Simulation summary

At the PBE+D3(BJ) level, In2AlAs3 in #119 shows a formation enthalpy of -0.3 eV atom⁻¹.
At the SevenNet-0 (machine-learned potential) level, PtPd3CuAl3 in #99 ((100) in-plane biaxial strain of -1.2%) shows an atomic volume of 14 A^3/atom.
At the GGA-PBEsol level, Ba3Mn2O8 in R-3m shows an average electron effective mass of 1.64 m_e.
According to LDA, Ti3Cu2Al in #59 (+1.6% [010] uniaxial strain) has an atomic volume of 14 A^3/atom.
According to MACE-MPA-0 (machine-learned potential), LaSbO3 in #11 has an atomic volume of 17 A^3/atom.
At the GGA-PBE level, NbMo3N4 in #187 shows an electronic DOS in a window of about ±0.2 eV centered on the Fermi energy of 0.345 states/eV per atom.
According to LDA, a sheet of Ge2PBr (-1.2% uniaxial strain along a shortest lattice vector) has an electron affinity χ of 4.6 eV.
According to MACE-MPA-0 (machine-learned potential), CeRhAg2In3 in #115 has an atomic volume of 24 A^3/atom.
At the rev-vdW-DF2 level, SnGeSeTe in Pmn21 shows an atomic volume of 28 A^3/atom.
At the PET-OMAD-S (machine-learned potential) level, Ga2NP in Cm (+0.5% uniaxial strain along [001]) shows an atomic volume of 15 A^3/atom.
At the optB86b-vdW level, antiperovskite Sr3SnO in Pm-3m shows an incompressibility of 49 GPa.
At the GGA-PBE level, YPd2Sb2 in #129 shows an atomic volume of 23 A^3/atom.
At the GGA-PBE level, HTaO3 in R-3 shows an atomic volume of 12 A^3/atom.
According to GGA-PBE, Ti2SiN4 in #9 (remark: doubtful: it relaxed to a cell whose proportions differ from the given one's by over 8%) has a formation enthalpy of -1.2 eV atom⁻¹.
At the PBE+D3(BJ) level, HfZrVS6 in #156 shows a volumetric mass density of 4.757 g/cm³, a mean NN distance of 2.487 Å, a lattice parameter a of 3.505 Å, a lattice constant c of 16.83 Å and a S-site bond length averaged over the 3 nearest neighbours of 2.488 Å.
According to GGA-PBE, MnCoOS in #8 (+2% [010] uniaxial strain) has a maximum site-projected spin moment of 4.085 Bohr magnetons, an E_strain of 1.566 meV/atom and an axial stress under uniaxial loading (tensile positive) of 1.889 GPa.
In the lab, unstrained InGaS3 (P61) shows a band gap of 2.73 eV (imaging spectroscopic ellipsometry). According to GGA-PBEsol, InGaS3 in #12 ((001) in-plane biaxial strain of +1%) has a calculated E_g^dir of 0.654 eV.
When ZrCo2 (Fd-3m) is measured, the volume is 13.89 Å³/atom (diffraction). According to GGA-PBEsol, ZrCo2 in #227 has an atomic volume of 13 A^3/atom.
When ZrSiO4 (phase not stated) is measured, the formation enthalpy is -2024 kJ/mol (single crystal, 298.15 K, derived from oxide decomposition equilibrium). According to r²SCAN, ZrSiO4 in #3 (remark: doubtful: it includes the strain energy of another functional's geometry) has a formation enthalpy of -3.2 eV atom⁻¹.
According to EAM (force field), Fe7Co in #229 ((001) in-plane biaxial strain of -2%) has an atomic volume of 11 A^3/atom.
At the GFN1-xTB (tight binding) level, GeSi2N4 in #6 (-3% [001] uniaxial strain, lateral dimensions fixed) shows a harmonic mean of the directional hole effective masses of 1.997 m_e, an E_strain of 9.024 meV/atom and an axial stress under uniaxial loading (tensile positive) of -8.208 GPa.
At the r²SCAN level, Ag12Sn3Sb in #25 (+0.8% [001] uniaxial strain) shows a longest Sn bond length in the first coordination shell of 3.079 Å and a mean transverse normal strain of -0.293 %.
At the GGA-PBEsol level, KTaO3 in Pm-3m (-3% biaxial strain in the (001) plane) shows a lowest ω_opt(Γ) (< 0 if imaginary) of -185.5 cm^-1.
At the PET-OMAD-S (machine-learned potential) level, GeSi2C2Sn in #156 shows a VRH shear modulus G of 63.49 GPa, a Hill-averaged Young's modulus of 162.0 GPa, a c11 of 198.3 GPa, a c12 of 78.03 GPa, a c13 of 66.80 GPa and a c33 of 272.6 GPa.